Simulation summary

Crystal & Symmetry & Theory & Remark & E$_{form}$ [eV per atom] & observed \\
\hline
AlYSc$_2$O$_6$ & R-3 & WC & - & -3.55 & - \\
ZnAlZr & I4mm & HSE06 & - & -0.29 & - \\
HfTlCsF$_6$ & P312 & r2SCAN & - & -3.40 & - \\
Ga$_3$InP$_3$As & R3m & OFR2 & - & -0.37 & - \\
NiP2 & Pnnm & PET-OMat-S (machine-learned potential) & - & -0.40 & NiP2 (C2/c): formation enthalpy -129 kJ/mol (powder, thermochemical tables) \\
CrTi$_2$H$_2$ & I4/mmm & r2SCAN+rVV10 & - & -0.22 & - \\
AlCuNi$_2$ & P4/mmm & r2SCAN & - & -0.39 & AlCuNi2 (alloy, Pm-3m): formation enthalpy -0.4032 eV/atom (high-temperature direct reaction calorimetry) \\
Pd3Se2 & R32 & PBEsol & - & -0.30 & - \\
Ga$_2$InSb$_3$ & I-4m2 & SG4 & - & -0.04 & - \\
Ga5AlSb6 & P3m1 & SG4 & doubtful: it includes the strain energy of another functional's geometry & -0.07 & - \\
Sn$_2$HfO$_6$ & P-31m & RPA@r2SCAN & - & -2.45 & - \\
LaClBrI & R3m & PET-MAD-S 1.6+D3(BJ) (machine-learned potential) & - & -2.32 & - \\
As$_2$OSe$_2$ & C2/m & LDA & - & -0.43 & - \\
TaScP$_2$ & P4/mmm & HSE06 & - & -1.11 & - \\
SnAuSb & P3m1 & SCAN+rVV10 & doubtful: it includes the strain energy of another functional's geometry & -0.16 & - \\
Ga$_2$AgLiTe$_4$ & I-4 & r2SCAN+SOC & - & -0.54 & - \\
MnLaAs & P4/nmm & rVV10 & - & -0.59 & - \\
ordered Cs$_{1.5}$Rb$_{0.5}$Te & P-4m2 & LDA & - & -1.06 & - \\
GaIn$_4$AsSb$_4$ & Imm2 & PBEsol & - & -0.09 & - \\
InRb$_3$I$_4$ & Cmmm & PBEsol & - & -1.36 & - \\
Ga3As2Sb & P63mc & PBEsol & - & -0.21 & - \\
Ag$_2$BeGeS$_4$ & I-42m & SCAN & doubtful: it includes the strain energy of another functional's geometry & -0.50 & - \\
Mn$_4$CN & Fdd2 & PBEsol & doubtful: it includes the strain energy of another functional's geometry & -0.31 & - \\
AlYBa$_2$O$_5$ & Imma & MACE-MPA-0 (machine-learned potential) & - & -3.17 & - \\
CsCl$_2$ & C2/m & PBEsol+D3(BJ) & - & -1.57 & - \\
AlZn$_3$Y$_2$ & Cm & PBEsol & - & -0.45 & - \\
MoTa$_5$N$_6$ & P-6 & r2SCAN+SOC & - & -1.15 & - \\
Hf2NiGa3 & R-3m & PBEsol & - & -0.53 & - \\
AlGaNP & P3m1 & PBEsol & - & -0.41 & - \\
ordered YP$_{0.5}$Sb$_{0.5}$ & P4/mmm & HSE06 & - & -1.52 & - \\
GaAg$_2$Y$_3$ & P4/mmm & r2SCAN & - & -0.46 & - \\
BiSbSTeSe & Cm & LDA & doubtful: it includes the strain energy of another functional's geometry & -0.25 & - \\